DFT results

| formula | symmetry | functional | heat of formation [eV per atom] | experimental value |
|---|---|---|---|---|
| K2SO4 | Pnma | PBE+D3 | -1.97 | formation enthalpy -1437.8 kJ/mol (arcanite, 298 K) |
| monoclinic TaCl3 (tantalum trichloride) | C2/m | r²SCAN0 | -1.49 | TaCl3 (phase not stated): formation enthalpy -540 kJ/mol, or -1.4 eV/atom |
| CoBr2 | P-3m1 | rev-vdW-DF2 | -0.29 | formation enthalpy -220.9 kJ/mol (C6, 298 K) |
| orthorhombic HgCs2Se2 | Pbam | PBE0 | -1.01 | - |
| inverse spinel magnesium ferrite | Imma | r²SCANh | -2.19 | MgFe2O4 (magnesioferrite, Fd-3m): formation enthalpy -1441.5 kJ/mol (298.15 K) |
| tetragonal barium carbide | I4/mmm | BEEF-vdW, with its ensemble's spread | -0.09 | formation enthalpy -18 kcal/mol (298 K) |
| hexagonal Co3YB2 | P6/mmm | optB86b-vdW | -0.53 | - |
| Heusler Ru2MnSi | Fm-3m | LDA | -0.39 | - |
| cesium silver bismuth chloride double perovskite | - | BEEF-vdW | -1.52 | - |
| olivine cadmium orthogermanate | - | revPBE | -1.25 | - |
| monoclinic CaTe2O5 | P2_1/c | revPBE+D3 | -1.60 | - |
| cubic niobium-tin | - | PET-OMATPES (a learned potential that was trained on r²SCAN), at its own relaxed structure and not DFT's | -0.22 | NbSn0.3333 (alloy, Pm-3n): formation enthalpy -21.59 kJ/mol (298 K, Knudsen effusion mass spectrometry at high temperature) |